Simulation summary

Experimentally, NbN (Fm-3m) has a shear modulus of 165 GPa (Voigt average of elastic constants measured by neutron scattering), a Young's modulus of 360 GPa (cubic, 298 K), a Poisson's ratio of 0.26 (sound velocity), a C11 of 608 GPa (295 K, neutron scattering) and a C12 of 134 GPa (295 K, neutron scattering).
Q: What does revPBE+D3 give for NbN (Fm-3m)?
A: The modulus of elasticity in shear (isotropic) is 142 GPa, the aggregate Young's modulus is 374 GPa, the Poisson's ratio of a randomly oriented polycrystal is 0.314, the elastic stiffness coefficient c11 is 771 GPa, the elastic stiffness coefficient c12 is 117 GPa and the elastic stiffness coefficient c13 is 117 GPa.

Task: estimate the r2SCAN+rVV10 result for TbPO4 (I41/amd).
Answer: modulus of elasticity in shear (isotropic) 65.4 GPa, aggregate Young's modulus 173 GPa, Poisson's ratio of a randomly oriented polycrystal 0.321, elastic stiffness coefficient c11 304 GPa, elastic stiffness coefficient c12 33.1 GPa and elastic stiffness coefficient c13 104 GPa

As measured, Gd (P63/mmc) has a shear modulus of 22.3 GPa, a Young's modulus of 54.8 GPa (hexagonal), a Poisson's ratio of 0.259 (α, 298 K), a C11 of 67.8 GPa (hexagonal, single crystal, 298 K), a C12 of 25 GPa (hcp, single crystal, 298 K) and a C13 of 20.7 GPa (hexagonal, single crystal, 298 K).
Task: estimate the revPBE+D3 result for hcp Gd (P63/mmc).
Answer: modulus of elasticity in shear (isotropic) 24.9 GPa, aggregate Young's modulus 61.0 GPa, Poisson's ratio of a randomly oriented polycrystal 0.223, elastic stiffness coefficient c11 75.3 GPa, elastic stiffness coefficient c12 24.3 GPa and elastic stiffness coefficient c13 14.0 GPa

Task: estimate the DFT (r2SCAN) result for NASICON-type RbTi2(PO4)3.
Answer: modulus of elasticity in shear (isotropic) 62.7 GPa, aggregate Young's modulus 161 GPa, Poisson's ratio of a randomly oriented polycrystal 0.288, elastic stiffness coefficient c12 71.2 GPa and elastic stiffness coefficient c66 53.6 GPa

As measured, MgAg (Pm-3m) has a C11 of 83.8 GPa (single crystal, 300 K, ultrasonic pulse-echo) and a C12 of 56.35 GPa (single crystal, 300 K, ultrasonic pulse-echo).
Q: What does revTPSS give for B2 MgAg (Pm-3m)?
A: The modulus of elasticity in shear (isotropic) is 32.0 GPa, the aggregate Young's modulus is 83.7 GPa, the Poisson's ratio of a randomly oriented polycrystal is 0.309, the elastic stiffness coefficient c11 is 90.7 GPa, the elastic stiffness coefficient c12 is 64.2 GPa and the elastic stiffness coefficient c13 is 64.2 GPa.

Q: What does HSE06+D3 give for PbFeO(BO3) (Pnma)?
A: The modulus of elasticity in shear (isotropic) is 38.8 GPa, the aggregate Young's modulus is 99.9 GPa, the Poisson's ratio of a randomly oriented polycrystal is 0.286, the elastic stiffness coefficient c11 is 72.4 GPa, the elastic stiffness coefficient c12 is 43.3 GPa and the elastic stiffness coefficient c13 is 76.0 GPa.

Experimentally, Mg (P63/mmc) has a shear modulus of 17 GPa (298 K, annealed), a Young's modulus of 44.7 GPa (hexagonal, 298 K), a Poisson's ratio of 0.28 (hcp), a C11 of 60 GPa (hcp, single crystal), a C12 of 25 GPa (hexagonal, single crystal, 293 K, isothermal) and a C13 of 21.7 GPa (experimental value quoted from the AIP Handbook).
Task: estimate the revPBE result for hcp Mg (P63/mmc).
Answer: modulus of elasticity in shear (isotropic) 17.9 GPa, aggregate Young's modulus 45.7 GPa, Poisson's ratio of a randomly oriented polycrystal 0.280, elastic stiffness coefficient c11 59.2 GPa, elastic stiffness coefficient c12 25.4 GPa and elastic stiffness coefficient c13 20.2 GPa

In experiments on Ba2YCu3O7 (Pmmm), the shear modulus is 63.1 GPa (corrected for porosity, extrapolated to 0 K, by ultrasonic pulse-echo measurement, on a polycrystal), the Young's modulus is 182 GPa (orthorhombic, 300 K, self-flux grown, AFM force spectroscopy) and the Poisson's ratio is 0.163 (4.2% porosity, nominal oxygen content).
Q: What does DFT-PBEsol give for Ba2YCu3O7 (Pmmm)?
A: The modulus of elasticity in shear (isotropic) is 62.6 GPa, the aggregate Young's modulus is 162 GPa, the Poisson's ratio of a randomly oriented polycrystal is 0.295, the elastic stiffness coefficient c11 is 235 GPa, the elastic stiffness coefficient c12 is 132 GPa and the elastic stiffness coefficient c13 is 75.5 GPa.

Experimentally, CaMg(CO3)2 (R-3) has a shear modulus of 45 GPa (dolomite, isotropic polycrystalline average), a Young's modulus of 116.6 GPa (dolomite), a Poisson's ratio of 0.3 (dolomite, isotropic polycrystal average), a C11 of 205 GPa (dolomite), a C12 of 71 GPa (ultrasonic) and a C13 of 57.4 GPa (ultrasonic).
Q: What does revTPSS give for dolomite CaMg(CO3)2 (R-3)?
A: The modulus of elasticity in shear (isotropic) is 44.8 GPa, the aggregate Young's modulus is 115 GPa, the Poisson's ratio of a randomly oriented polycrystal is 0.289, the elastic stiffness coefficient c11 is 198 GPa, the elastic stiffness coefficient c12 is 66.6 GPa and the elastic stiffness coefficient c13 is 57.0 GPa.

Task: estimate the rVV10 result for C14 TiCr2 (P63/mmc).
Answer: modulus of elasticity in shear (isotropic) 72.6 GPa, aggregate Young's modulus 194 GPa, Poisson's ratio of a randomly oriented polycrystal 0.338, elastic stiffness coefficient c11 316 GPa, elastic stiffness coefficient c12 140 GPa and elastic stiffness coefficient c13 147 GPa

Task: estimate the optB86b-vdW result for triclinic CuWO4.
Answer: modulus of elasticity in shear (isotropic) 53.5 GPa, aggregate Young's modulus 138 GPa, Poisson's ratio of a randomly oriented polycrystal 0.291, elastic stiffness coefficient c11 173 GPa, elastic stiffness coefficient c12 104 GPa and elastic stiffness coefficient c13 97.6 GPa

In experiments on Cr (Im-3m), the shear modulus is 115.4 GPa, the Young's modulus is 279 GPa (293 K), the Poisson's ratio is 0.21 (polycrystal, 295 K), the C11 is 350 GPa (single crystal, 300 K) and the C12 is 67.8 GPa (bcc, single crystal, 298 K, adiabatic).
Q: What does optB88-vdW give for Cr (Im-3m)?
A: The modulus of elasticity in shear (isotropic) is 124 GPa, the aggregate Young's modulus is 308 GPa, the Poisson's ratio of a randomly oriented polycrystal is 0.242, the elastic stiffness coefficient c11 is 451 GPa, the elastic stiffness coefficient c12 is 72.5 GPa and the elastic stiffness coefficient c13 is 72.5 GPa.

Experiment gives Tm (P63/mmc) a shear modulus of 30.5 GPa (CRC handbook value), a Young's modulus of 74 GPa (hexagonal), a Poisson's ratio of 0.217 (hcp), a C11 of 92.5 GPa (ultrasonic velocities at room temperature) and a C12 of 33.5 GPa (ultrasonic velocities at room temperature).
Task: estimate the B3LYP result for hcp Tm (P63/mmc).
Answer: modulus of elasticity in shear (isotropic) 28.9 GPa, aggregate Young's modulus 71.2 GPa, Poisson's ratio of a randomly oriented polycrystal 0.230, elastic stiffness coefficient c11 89.9 GPa, elastic stiffness coefficient c12 30.5 GPa and elastic stiffness coefficient c13 19.7 GPa

Measurements on NiSi (Pnma) find a Young's modulus of 132 GPa (average in polycrystalline thin film).
Task: estimate the DFT (LDA) result for B31 NiSi.
Answer: modulus of elasticity in shear (isotropic) 92.4 GPa, aggregate Young's modulus 240 GPa, Poisson's ratio of a randomly oriented polycrystal 0.296, elastic stiffness coefficient c11 310 GPa, elastic stiffness coefficient c12 189 GPa and elastic stiffness coefficient c13 114 GPa

Measurements on V2AlC (P63/mmc) find a shear modulus of 116 GPa (polycrystal, ultrasonic speeds of sound), a Young's modulus of 235 GPa and a Poisson's ratio of 0.2 (211 MAX phase).
Q: What does BLYP give for V2AlC MAX phase?
A: The modulus of elasticity in shear (isotropic) is 117 GPa, the aggregate Young's modulus is 280 GPa, the Poisson's ratio of a randomly oriented polycrystal is 0.196, the elastic stiffness coefficient c11 is 299 GPa, the elastic stiffness coefficient c12 is 62.1 GPa and the elastic stiffness coefficient c13 is 93.5 GPa.

Q: What does PBE+D3 give for Re2C (P63/mmc)?
A: The modulus of elasticity in shear (isotropic) is 280 GPa, the aggregate Young's modulus is 688 GPa, the Poisson's ratio of a randomly oriented polycrystal is 0.227, the elastic stiffness coefficient c11 is 760 GPa, the elastic stiffness coefficient c12 is 233 GPa and the elastic stiffness coefficient c13 is 209 GPa.

Measurements on C (Fd-3m) find a shear modulus of 530 GPa (diamond), a Young's modulus of 1100 GPa (diamond), a Poisson's ratio of 0.07 (diamond, CVD), a C11 of 1076 GPa (diamond, 300 K) and a C12 of 124 GPa (cubic, single crystal).
Q: What does BEEF-vdW give for cubic diamond (C)?
A: The modulus of elasticity in shear (isotropic) is 524 GPa, the aggregate Young's modulus is 1117 GPa, the Poisson's ratio of a randomly oriented polycrystal is 0.0667, the elastic stiffness coefficient c11 is 1058 GPa, the elastic stiffness coefficient c12 is 116 GPa and the elastic stiffness coefficient c13 is 116 GPa.

Experimentally, CuInTe2 (I-42d) has a Young's modulus of 64 GPa (chalcopyrite, ultrasound) and a Poisson's ratio of 0.313.
Task: estimate the r2SCAN0 result for CuInTe2 (I-42d).
Answer: modulus of elasticity in shear (isotropic) 22.8 GPa, aggregate Young's modulus 59.3 GPa, Poisson's ratio of a randomly oriented polycrystal 0.301, elastic stiffness coefficient c11 68.6 GPa, elastic stiffness coefficient c12 40.3 GPa and elastic stiffness coefficient c13 40.2 GPa

Q: What does optB86b-vdW give for cubic perovskite TlMnCl3 (Pm-3m)?
A: The modulus of elasticity in shear (isotropic) is 19.1 GPa, the aggregate Young's modulus is 49.2 GPa, the Poisson's ratio of a randomly oriented polycrystal is 0.290, the elastic stiffness coefficient c11 is 66.9 GPa, the elastic stiffness coefficient c12 is 25.1 GPa and the elastic stiffness coefficient c13 is 25.1 GPa.

Experiment gives TlInSe2 (I4/mcm) a C11 of 42.11 GPa (single crystal, ultrasonic pulse-echo overlap), a C12 of 12.59 GPa (single crystal, ultrasonic pulse-echo overlap) and a C13 of 8.93 GPa (single crystal, ultrasonic pulse-echo overlap).
Q: What does revTPSS give for tetragonal TlInSe2 (I4/mcm)?
A: The modulus of elasticity in shear (isotropic) is 16.1 GPa, the aggregate Young's modulus is 40.5 GPa, the Poisson's ratio of a randomly oriented polycrystal is 0.258, the elastic stiffness coefficient c11 is 44.9 GPa, the elastic stiffness coefficient c12 is 14.8 GPa and the elastic stiffness coefficient c13 is 15.3 GPa.

Task: estimate the HSEsol result for BaV2O6·H2O (P212121).
Answer: modulus of elasticity in shear (isotropic) 18.4 GPa, aggregate Young's modulus 46.9 GPa, Poisson's ratio of a randomly oriented polycrystal 0.277, elastic stiffness coefficient c11 65.6 GPa, elastic stiffness coefficient c12 29.6 GPa and elastic stiffness coefficient c13 24.2 GPa

Experimentally, Gd3Ga5O12 (Ia-3d) has a shear modulus of 88 GPa (garnet, single crystal, average from measured elastic constants, Brillouin scattering), a Young's modulus of 225 GPa (garnet, single crystal, average from measured elastic constants, Brillouin scattering), a Poisson's ratio of 0.28 (garnet, single crystal, average from measured elastic constants, Brillouin scattering), a C11 of 285.7 GPa (ultrasonic velocities) and a C12 of 114 GPa (garnet, single crystal, 298 K).
Task: estimate the vdW-DF-cx result for Gd3Ga5O12 (Ia-3d).
Answer: modulus of elasticity in shear (isotropic) 80.0 GPa, aggregate Young's modulus 207 GPa, Poisson's ratio of a randomly oriented polycrystal 0.292, elastic stiffness coefficient c11 267 GPa, elastic stiffness coefficient c12 114 GPa and elastic stiffness coefficient c13 114 GPa

Task: estimate the r2SCANh result for sursassite (Mn2Al3Si3O11(OH)3).
Answer: modulus of elasticity in shear (isotropic) 85.7 GPa, aggregate Young's modulus 215 GPa, Poisson's ratio of a randomly oriented polycrystal 0.256, elastic stiffness coefficient c11 235 GPa, elastic stiffness coefficient c12 95.8 GPa and elastic stiffness coefficient c13 87.8 GPa

Q: What does HSE06+D3 give for TiOCl (Pmmn)?
A: The modulus of elasticity in shear (isotropic) is 31.6 GPa, the aggregate Young's modulus is 77.6 GPa, the Poisson's ratio of a randomly oriented polycrystal is 0.227, the elastic stiffness coefficient c11 is 108 GPa, the elastic stiffness coefficient c12 is 37.0 GPa and the elastic stiffness coefficient c13 is 22.0 GPa.